ZrTi<sub>2</sub>N<sub>3</sub> (space group No. 164) | r²SCAN | average volume per atom: 10 Å³/atom
La<sub>4</sub>N<sub>2</sub>Se<sub>3</sub> (space group No. 58) | GGA-PBE | average volume per atom: 26 Å³/atom
AgBP<sub>2</sub>S<sub>6</sub> (space group No. 5) | r2SCAN+rVV10 | average volume per atom: 21 Å³/atom
rutile VO2 (space group P42/mnm) | GGA-PBE | average volume per atom: 10 Å³/atom [experiment: volume 9.77 Å³/atom (diffraction)]
ordered BaSe<sub>0.75</sub>S<sub>0.25</sub> (space group No. 221) | GGA-PBE | average volume per atom: 36 Å³/atom
Y<sub>3</sub>InO<sub>6</sub> (space group No. 7) | r²SCAN | average volume per atom: 14 Å³/atom
ordered Cs<sub>0.75</sub>K<sub>0.25</sub>Br (space group No. 229) | SevenNet-l3i5 (machine-learned potential) | average volume per atom: 41 Å³/atom
Al<sub>2</sub>BN<sub>3</sub> (space group No. 36) | MACE-MPA-0+D3(BJ) (machine-learned potential) | average volume per atom: 9 Å³/atom
AgCu<sub>2</sub> (space group No. 164) | GGA-PBEsol | average volume per atom: 13 Å³/atom
Na<sub>3</sub>Sc<sub>3</sub>Ag<sub>6</sub>AsP<sub>5</sub> (space group No. 143) | GGA-PBE | average volume per atom: 19 Å³/atom
ordered Zn<sub>0.125</sub>Cd<sub>0.875</sub>Te (space group No. 156) | bond-order (force field) | average volume per atom: 33 Å³/atom
MnP-type IrSi (space group No. 62) | GGA-PBEsol | average volume per atom: 14 Å³/atom [experiment: volume 13.99 Å³/atom (diffraction)]
lonsdaleite Si | GFN1-xTB (tight binding) | average volume per atom: 22 Å³/atom [experiment: Si (Fd-3m): volume 20.02 Å³/atom (298 K, diffraction)]
ordered Ge<sub>0.25</sub>Si<sub>0.75</sub> (space group No. 12) | GGA-PBEsol | average volume per atom: 21 Å³/atom
TlInS<sub>2</sub> (space group No. 23) | optB86b-vdW | average volume per atom: 25 Å³/atom [experiment: TlInS2 (P63/mmc): volume 23.63 Å³/atom (diffraction)]
Be<sub>2</sub>BiI (space group No. 156) | GGA-PBEsol | average volume per atom: 25 Å³/atom
ordered Pt<sub>2</sub>Si<sub>0.5</sub>Ge<sub>0.5</sub> (space group No. 65) | GGA-PBE | average volume per atom: 16 Å³/atom
MoSTe (space group No. 186) | PBE+D3(BJ) | average volume per atom: 20 Å³/atom
W2Mo (space group Fmmm) | PET-OMAD-S (machine-learned potential) | average volume per atom: 16 Å³/atom
delta′-Ti<sub>2</sub>N | PET-OMAD-S (machine-learned potential) | average volume per atom: 12 Å³/atom [experiment: volume 12.58 Å³/atom (diffraction)]
rock-salt HfN (space group Fm-3m) | r²SCAN | average volume per atom: 12 Å³/atom [experiment: volume 11.53 Å³/atom (diffraction)]
ordered Si<sub>0.5</sub>Sn<sub>0.5</sub> (space group No. 38) | GGA-PBE | average volume per atom: 28 Å³/atom
1T-PtSSe | PBE+D3(BJ) | average volume per atom: 18 Å³/atom
Pb<sub>2</sub>SnO<sub>3</sub> (space group No. 11) | rev-vdW-DF2 | average volume per atom: 20 Å³/atom